{"formula": "Na₂Ca₃Si₃O₁₀", "sg": "No. 15", "xc": "G0W0 with the Bethe-Salpeter equation (from r²SCAN)", "computed G0W0+BSE optical gap [eV]": 6.84, "lowest direct excitonic transition energy from G₀W₀ and the Bethe–Salpeter equation [eV]": 6.94, "computed exciton binding energy included in the optical gap [eV]": 0.91}
{"formula": "NaAlO₂", "sg": "No. 92", "xc": "G0W0 with the Bethe-Salpeter equation (from r²SCAN)", "computed G0W0+BSE optical gap [eV]": 6.28, "lowest direct excitonic transition energy from G₀W₀ and the Bethe–Salpeter equation [eV]": 6.28, "computed exciton binding energy included in the optical gap [eV]": 0.89}
{"formula": "YIn3Cl6", "sg": "P21", "xc": "G0W0 with the Bethe-Salpeter equation (from r²SCAN)", "computed G0W0+BSE optical gap [eV]": 4.14, "lowest direct excitonic transition energy from G₀W₀ and the Bethe–Salpeter equation [eV]": 4.15, "computed exciton binding energy included in the optical gap [eV]": 0.58}
{"formula": "BeCO₃", "sg": "No. 40", "xc": "G0W0 with the Bethe-Salpeter equation (from r²SCAN)", "remark": "estimated for the indirect exciton, with the direct one at 6.97 eV", "computed G0W0+BSE optical gap [eV]": 6.82}
{"formula": "rhombohedral K₂LiAlF₆", "xc": "G0W0 with the Bethe-Salpeter equation (from r²SCAN)", "computed G0W0+BSE optical gap [eV]": 11.19, "lowest direct excitonic transition energy from G₀W₀ and the Bethe–Salpeter equation [eV]": 11.19, "computed exciton binding energy included in the optical gap [eV]": 1.55}
{"formula": "CsNaH₂Se₂", "sg": "No. 87", "xc": "G0W0 with the Bethe-Salpeter equation (from r²SCAN)", "computed G0W0+BSE optical gap [eV]": 4.47, "lowest direct excitonic transition energy from G₀W₀ and the Bethe–Salpeter equation [eV]": 4.56, "computed exciton binding energy included in the optical gap [eV]": 0.63}
{"formula": "Cs2(N3)Br", "sg": "I4/mmm", "xc": "G0W0 with the Bethe-Salpeter equation (from r²SCAN)", "computed G0W0+BSE optical gap [eV]": 4.85, "lowest direct excitonic transition energy from G₀W₀ and the Bethe–Salpeter equation [eV]": 4.85, "computed exciton binding energy included in the optical gap [eV]": 1.97}
{"formula": "BaAlSiH", "sg": "No. 156", "xc": "G0W0 with the Wannier-Mott model (from r²SCAN)", "remark": "estimated for the indirect exciton, with the direct one at 1.69 eV, and with the binding by the Wannier-Mott model", "computed G0W0+BSE optical gap [eV]": 1.30}
{"formula": "NaSrBr₃", "sg": "No. 148", "xc": "G0W0 with the Bethe-Salpeter equation (from r²SCAN)", "computed G0W0+BSE optical gap [eV]": 6.65, "lowest direct excitonic transition energy from G₀W₀ and the Bethe–Salpeter equation [eV]": 6.65, "computed exciton binding energy included in the optical gap [eV]": 0.65}
{"formula": "SrGa₂S₄", "sg": "No. 66", "expt.": "SrGa2S4 (orthorhombic layered, Fddd): band gap = 3.93 eV (powder, UV-vis-NIR diffuse reflectance)", "xc": "G0W0 with the Bethe-Salpeter equation (from r²SCAN)", "remark": "estimated for the indirect exciton, with the direct one at 4.35 eV", "computed G0W0+BSE optical gap [eV]": 4.26}
{"formula": "K2HfCl6", "sg": "R-3", "xc": "G0W0 with the Bethe-Salpeter equation (from r²SCAN)", "computed G0W0+BSE optical gap [eV]": 5.33, "lowest direct excitonic transition energy from G₀W₀ and the Bethe–Salpeter equation [eV]": 5.33, "computed exciton binding energy included in the optical gap [eV]": 2.08}
{"formula": "Li₃TaS₄", "sg": "No. 215", "xc": "G0W0 with the Bethe-Salpeter equation (from r²SCAN)", "remark": "estimated for the indirect exciton, with the direct one at 3.82 eV", "computed G0W0+BSE optical gap [eV]": 3.50}
{"formula": "rock-salt SrO", "sg": "No. 225", "expt.": "band gap = 5.7 eV", "xc": "G0W0 with the Bethe-Salpeter equation (from r²SCAN)", "remark": "estimated for the indirect exciton, with the direct one at 5.24 eV", "computed G0W0+BSE optical gap [eV]": 5.11}
{"formula": "Na₂LiAlF₆", "sg": "No. 14", "xc": "G0W0 with the Bethe-Salpeter equation (from r²SCAN)", "computed G0W0+BSE optical gap [eV]": 11.53, "lowest direct excitonic transition energy from G₀W₀ and the Bethe–Salpeter equation [eV]": 11.53, "computed exciton binding energy included in the optical gap [eV]": 1.80}
{"formula": "Rb₂SnO₃", "sg": "No. 63", "xc": "G0W0 with the Bethe-Salpeter equation (from r²SCAN)", "computed G0W0+BSE optical gap [eV]": 4.19, "lowest direct excitonic transition energy from G₀W₀ and the Bethe–Salpeter equation [eV]": 4.19, "computed exciton binding energy included in the optical gap [eV]": 0.70}
{"formula": "ilmenite CdTiO3", "sg": "R-3", "expt.": "CdTiO3 (R-3): band gap = 4.03 eV (film, 174.85 nm, UV-Vis transmission)", "xc": "G0W0 with the Bethe-Salpeter equation (from r²SCAN)", "remark": "estimated for the indirect exciton, with the direct one at 4.47 eV", "computed G0W0+BSE optical gap [eV]": 4.36}
{"formula": "monazite-type CaSeO4", "sg": "P21/c", "xc": "G0W0 with the Bethe-Salpeter equation (from r²SCAN)", "computed G0W0+BSE optical gap [eV]": 5.96, "lowest direct excitonic transition energy from G₀W₀ and the Bethe–Salpeter equation [eV]": 5.96, "computed exciton binding energy included in the optical gap [eV]": 1.23}
{"formula": "KHSO₄", "sg": "No. 19", "xc": "G0W0 with the Bethe-Salpeter equation (from r²SCAN)", "computed G0W0+BSE optical gap [eV]": 8.09, "lowest direct excitonic transition energy from G₀W₀ and the Bethe–Salpeter equation [eV]": 8.14, "computed exciton binding energy included in the optical gap [eV]": 1.43}
{"formula": "monoclinic GaAlO₃", "expt.": "GaAlO3 (alloy, R-3c): band gap = 6.45 eV (film, XPS energy-loss onset)", "xc": "G0W0 with the Bethe-Salpeter equation (from r²SCAN)", "remark": "estimated for the indirect exciton, with the direct one at 5.93 eV", "computed G0W0+BSE optical gap [eV]": 5.80}
{"formula": "Ga5Al(BO3)6", "sg": "P-3", "xc": "G0W0 with the Bethe-Salpeter equation (from r²SCAN)", "computed G0W0+BSE optical gap [eV]": 6.93, "computed exciton binding energy included in the optical gap [eV]": 0.55}
{"formula": "MoSi₂N₄", "sg": "No. 194", "expt.": "MoSi2N4 (P-6m2): band gap = 1.94 eV (film, 2D layer grown by CVD)", "xc": "G0W0 with the Wannier-Mott model (from r²SCAN)", "remark": "with the Wannier-Mott model standing in for that equation, estimated for the indirect exciton, with the direct one at 2.59 eV", "computed G0W0+BSE optical gap [eV]": 2.20}
{"formula": "Na₃Mg₂PCl₄", "sg": "No. 166", "xc": "G0W0 with the Bethe-Salpeter equation (from r²SCAN)", "remark": "estimated for the indirect exciton, with the direct one at 4.06 eV", "computed G0W0+BSE optical gap [eV]": 3.77}
{"formula": "B₂O₃-I", "expt.": "band gap = 9.0 eV (α, hexagonal)", "xc": "G0W0 with the Bethe-Salpeter equation (from r²SCAN)", "remark": "estimated for the indirect exciton, with the direct one at 8.39 eV", "computed G0W0+BSE optical gap [eV]": 8.13}
{"formula": "Rb₂Sn₂O₃", "sg": "No. 166", "xc": "G0W0 with the Wannier-Mott model (from r²SCAN)", "remark": "with the Wannier-Mott model standing in for that equation", "computed G0W0+BSE optical gap [eV]": 2.44}